Calculated properties

Crystal & Symmetry & Case & Method & Calculated E$_g$ (direct) [eV] & observed \\
\hline
BiSbSe$_2$Te & R3m & nanosheet, 1 layer & r2SCAN+D3(BJ) & 1.381 & bulk BiSbSe2Te (tetradymite solid solution, R-3m): band gap 0.3 eV (77 K, scanning tunneling spectroscopy) \\
AlGa$_2$P$_3$ & Imm2 & - & PBE0@PBE & 3.493 & - \\
(110) rutile-type silicon dioxide surface & - & 11.8 Å film & WC & 3.926 & bulk SiO2 (P42/mnm): optical gap 8.75 eV (single crystal, 290 K, optical absorption threshold) \\
ordered MoTe$_{1.5}$S$_{0.5}$ & Cm & - & HSE06@PBE & 1.363 & - \\
chalcopyrite ZGP & - & - & PBEsol & 1.113 & smallest direct gap 2.34 eV (300 K, reflectance spectra) \\
(001) zirconium(IV) sulfide surface & P2$_1$/c & 12.4 Å film & PBE & 1.165 & - \\
(010) VTaO$_5$ surface & P2$_1$/m & 3.7 Å film & HSE06 & 3.368 & - \\
KI & - & (001) film, about 10 Å thick & PW91 & 4.062 & - \\
(11$\bar{2}$0) ordered Cd$_{0.5}$Zn$_{0.5}$Se surface & R3m & 8.3 Å film & HSE06@PBE & 2.481 & bulk Cd0.5Zn0.5Se (alloy, F-43m): band gap 2.1 eV (experimental value quoted from Adachi's 2009 compilation) \\
(010) ordered AlP$_{0.5}$As$_{0.5}$ surface & Cm & 9.9 Å film & HSE06+D4 & 1.822 & - \\
(11$\bar{2}$0) ordered PbSe$_{0.5}$Te$_{0.5}$ surface & R$\bar{3}$m & 4.4 Å film & HSE06 & 1.927 & bulk PbSe0.5Te0.5 (alloy, Fm-3m): band gap 0.3 eV (300 K, optical gap) \\
In2SeS & R3m & - & PBE+D3(BJ) & 0.482 & - \\
In2TeSe & R3m & sheet, 3 layers & HSE06@PBE & 1.100 & - \\
h-MgO & P63/mmc & (10-10) surface, 9.1 Å film & HSE06 & 4.453 & bulk MgO (Fm-3m): band gap 7.7 eV (approximate) \\
HgCd$_2$S$_2$Se & Cm & - & LDA & 0.179 & - \\
(100) AlGaInAs$_3$ surface & Imm2 & 10.3 Å film & HSE06@PBE & 1.631 & - \\